Simulation summary

[DFT-r2SCAN] In2 Mg1 N2 (R-3m, no. 166): volume = 14.6 Å³ per atom
[DFT-r2SCAN] C1 N1 Zr4 (I4_1md, no. 109): volume = 16.6 Å³ per atom
[r2SCAN+rVV10] α-manganese(II) molybdate: volume = 13.9 Å³ per atom [experiment: volume 14.23 Å³/atom (diffraction)]
[DFT-r2SCAN] Ca2Pt7ZnP3 (I-4m2): volume = 16.6 Å³ per atom
[DFT-r2SCAN] Ir1 Zn4 (I4/m, no. 87): volume = 13.8 Å³ per atom
[DFT-r2SCAN] Ba1 Ca1 Sn2 (Pmmn, no. 59): volume = 35.0 Å³ per atom
[DFT-HSE06] Al1 Li1 Si1 (F-43m, no. 216): volume = 17.2 Å³ per atom [experiment: volume 17.38 Å³/atom (diffraction)]
[r2SCANh] Bi6 In1 La17 O36 (P1, no. 1): volume = 17.9 Å³ per atom
[DFT-r2SCAN] B4 Mo1 Ti3 W2 (Amm2, no. 38): volume = 11.3 Å³ per atom
[DFT-r2SCAN] Cu1 P1 Si1 Zr1 (P4/nmm, no. 129): volume = 15.2 Å³ per atom
[DFT-r2SCAN] Cd4 Se1 Te3 (Pmm2, no. 25): volume = 33.5 Å³ per atom
[DFT-r2SCAN] Ga1 Mg2 Pt2 (P-3m1, no. 164): volume = 17.6 Å³ per atom
[HSEsol] Be16 Ca1 Hg15 Te32 (I-4, no. 82): volume = 27.3 Å³ per atom
[DFT-r2SCAN] Ca1 Pb3 Te4 (R-3m, no. 166): volume = 34.5 Å³ per atom
[r2SCAN+rVV10] Ba2Lu(BO3)2Cl (P21/m): volume = 15.4 Å³ per atom
[r2SCAN+rVV10] Br1 S1 Zr1 (Pmmn, no. 59): volume = 24.2 Å³ per atom